Simulation summary

[PBE+D3(BJ)] zinc-blende BP: theoretical band gap = 1.29 eV [experimental value: band gap = 2.0 eV (zinc blende)]
[HSE06@PBE] rhombohedral Sn3S2Se4 (space group R3), two-dimensional structure, 1-layer slab: theoretical smallest direct gap = 1.983 eV
[DFT (PBEsol)] (0001) α-quartz SiO2 surface, 7.4 Å thick: surface energy = 2.34 J/m2 [experimental value: SiO2 (quartz, P3121): mean surface energy = 0.78 J/m² (powder)]
[DFT (PBEsol)] monoclinic GaMo4Se4S4 (space group Cm), V(Mo)^0 (next to 3 Mo, 3 S and 3 Se), 26 atoms/cell (remark: doubtful): density of states within about 0.4 eV of the Fermi level = 0.344 states/eV per atom, spin polarisation near the Fermi level = -8.66 %
[MACE-MPA-0 (machine-learned potential)] trigonal ordered Ge0.25Si0.75 (space group P3m1): volume = 21.2 Å³/atom
[rev-vdW-DF2] tetragonal ordered NiS0.5Se0.5 (space group P4mm), two-dimensional structure, 1-layer slab: mean distance to the nearest neighbour = 2.235 Å, height between the outermost atoms = 2.515 Å, lattice constant a = 3.775 Å
[DFT (PBE)] orthorhombic Sn4Sr (space group Cmcm): volume = 30.1 Å³/atom [experimental value: volume = 28.32 Å³/atom (293 K, diffraction)]
[DFT (PBE)] Cu2S3O12 (space group R-3), Ni substituting for Cu (site 2 of 2), 1 in 4: lattice constant a = 8.170 Å, lattice constant c = 22.58 Å, mean distance from the doped site to its 6 nearest neighbours = 1.941 Å, change in volume per atom = -3.191 %
[r2SCAN meta-GGA] orthorhombic PtHfGe2 (space group Pmn2_1): formation energy = -0.52 eV/atom
[revPBE] orthorhombic GeSe, two-dimensional structure, 1-layer slab: theoretical smallest direct gap = 1.131 eV [experimental value: GeSe (Pnma): smallest direct gap = 1.52 eV (nanostructure, 4 layers, diffuse reflectance)]
[DFT (PBE)] rhombohedral CuTa (space group R-3m): density of states within about 0.2 eV of the Fermi level = 0.758 states/eV per atom, mean Fermi velocity = 5.423 10⁵ m/s
[PBE0@PBE] wurtzite SiGe (space group P63mc): theoretical widest gap near the Fermi level = 1.563 eV, theoretical gap between filled and empty levels = 1.563 eV [experimental value: Si0.5Ge0.5 (alloy, amorphous): optical gap = 1.45 eV (film, hydrogenated a-Si,Ge:H, about 50 at.% Ge, glow discharge, Tauc plot)]
[PBE+D3(BJ)] monoclinic Mo2WS6 (space group Cm), two-dimensional structure, 2-layer: mean distance to the nearest neighbour = 2.401 Å, height between the outermost atoms = 9.179 Å, mean spacing of the layers = 6.039 Å
[SevenNet-l3i5 (machine-learned potential)] (100) tetragonal MnNaP surface (space group P4/nmm), 3.8 Å thick: surface energy = 0.86 J/m2
[MS2] rhombohedral GaAl3Lu4O12 (space group R3) (remark: doubtful: it includes the strain energy of another functional's geometry): formation energy = -3.26 eV/atom
[PBE+D3] Al2PAs (space group Cm), (010) surface, 4.0 Å film: electron affinity = 3.53 eV